First-principles data

NbTaC₂ (P6̄m2, #187)
functional: LDA
E_f: -0.4 eV/atom

Sn₂AgAs₂ (R3̄m, #166)
functional: PET-MAD-S 1.6 (machine-learned potential)
c44: 4.00 GPa
Hill-averaged Poisson ratio: 0.400

GaIn₃Te₂Se₂ (P3m1, #156), (0001)-plane biaxial strain: -1.6%
functional: PBE+D3(BJ)
remark: doubtful: the gap is so narrow that the bands may be crossed or inverted
calculated minimum direct band gap: 0.129 eV

Zn₂AuNi₂Ti (P4mm, #99)
functional: PBE
cell volume per atom: 14 Å3/atom

bismuth oxyselenide (I4/mmm, #139), (110)-plane biaxial strain: +3.6%
functional: PBEsol
cell volume per atom: 19 Å3/atom
experimental value: unstrained Bi2O2Se (I4/mmm): volume = 18.49 Å³/atom (diffraction)

TaB2 (P63/mmc)
functional: r2SCAN
cell volume per atom: 10 Å3/atom
experimental value: TaB2 (P6/mmm): volume = 8.98 Å³/atom (diffraction)

gamma-aluminum hydride, +2% strain applied along the [100] axis
functional: PBEsol
a: 5.528 Å
b: 7.283 Å
unit-cell edge length c: 5.741 Å
volumetric mass density: 1.294 g/cc
⟨d_NN⟩: 1.721 Å
shortest center-to-vertex distance in the H coordination polyhedron: 1.708 Å
experimental value: AlH3 (Pnnm): a = 5.381, b = 7.356, c = 5.775 Å (293 K, diffraction, on the paper's own axes); unstrained AlH3 (R-3c): density = 1.48 g/cm³

gold(I) bromide (P4₂/ncm, #138)
functional: vdW-DF-C09
harmonic average of the effective mass of holes over crystal directions: 0.718 m_0

Al₂Ga₂P₃As (R3m, #160)
functional: MACE-MPA-0 (machine-learned potential)
c44: 36.99 GPa

zirconium titanate (Pmn2₁, #31), sheared by +4.5% between the [100] and [010] axes
functional: PBEsol
⟨d_NN⟩: 1.884 Å
shortest center-to-vertex distance in the O coordination polyhedron: 1.791 Å
largest O–ligand distance in the first coordination shell: 2.112 Å

Li2IrGa (F-43m)
functional: SevenNet-l3i5 (machine-learned potential)
lowest zone-centre optic mode frequency (negative when imaginary): 181.3 cm⁻¹

ScTaO4 (Cmc21)
functional: PBEsol
remark: doubtful
effective mass of electrons: 2.02 m_0

MoWS₃Te (P3m1, #156)
functional: GW (G0W0@LDA)
calculated E_gap: 0.7 eV

TaHf₂ (P3m1, #156)
functional: LDA
density of states within about 0.4 eV of the Fermi energy: 1.289 states/eV per atom

TiBiFe2O6 (R3), -0.75% uniaxial strain along [0001]
functional: PBEsol
remark: not the ground state
cell volume per atom: 11 Å3/atom

trigonal potassium hexafluorogermanate
functional: HSE03
calculated minimum direct band gap: 8.418 eV